First-principles data

At the GGA-PBEsol level, Ag2Ni3Sn2 (C2/m, No. 12) (-2.4% equibiaxial strain in (001)) shows a density of states within about 0.2 eV of the Fermi level of 0.599 states/eV per atom, an energy relative to the unstrained cell of 6.161 meV/atom and a mean in-plane stress, positive in tension of -2.191 GPa.

At the GGA-PBE level, marcasite-type iron diselenide (remark: doubtful) shows a lattice constant a of 4.801 Å, a lattice constant b of 5.774 Å, a lattice constant c of 3.598 Å, a density of 7.118 g/cm³ and a mean distance to the nearest neighbour of 2.366 Å. In the lab, it shows a = 4.783, b = 5.777, c = 3.579 Å (50 K, diffraction, on the paper's own axes) and a density of 7.134 g/cm³ (ferroselite, 298 K, X-ray cell volume).

At the PET-MAD-S 1.6 (machine-learned potential) level, tetragonal calcium titanium oxide perovskite (+1.5% [100] uniaxial strain) shows a volume of 11.3 Å³/atom. Experimentally, unstrained CaTiO3 (I4/mcm) has a volume of 11.76 Å³/atom (298 K, diffraction).

At the LDA level, bcc iron (Im-3m, No. 229) shows a density of states within about 0.2 eV of the Fermi level of 0.949 states/eV per atom, a mean Fermi velocity of 4.291 10⁵ m/s, a spin polarisation near the Fermi level of 39.49 %, a shear modulus (Hill average) of 117.4 GPa, a Young's modulus (Hill average) of 306.2 GPa and an elastic constant C11 of 368.7 GPa. In experiments on it, the shear modulus is 84 GPa (α, bcc), the Young's modulus is 207 GPa (annealed) and the C11 is 237 GPa (bcc, 250 K).

At the GGA-PBEsol level, Ba3PbO (Pm-3m, No. 221) (using the Sr3PbO cell parameters) shows a density of states within about 0.2 eV of the Fermi level of 0.231 states/eV per atom, a shear modulus (Hill average) of 39.64 GPa, a Young's modulus (Hill average) of 102.3 GPa, an elastic constant C12 of 46.82 GPa, an elastic constant C44 of 33.04 GPa and a Poisson's ratio (Hill average) of 0.291.

According to HSE06@PBE, 3C-SiC (F-43m) (+2% biaxial strain in the (001) plane) has a calculated smallest direct gap of 5.683 eV. Experimentally, unstrained SiC (cubic, F-43m) has a smallest direct gap of 6.0 eV (300 K).

According to GGA-PBEsol, Ru3Ni2 (P-3m1) (remark: doubtful: it includes the strain energy of another functional's geometry) has an energy of formation of 0.62 eV/atom.

At the MACE-MPA-0 (machine-learned potential) level, In2GaAlS6 (P-6m2) shows a lowest optical phonon at the zone centre (negative if imaginary) of -83.55 cm⁻¹.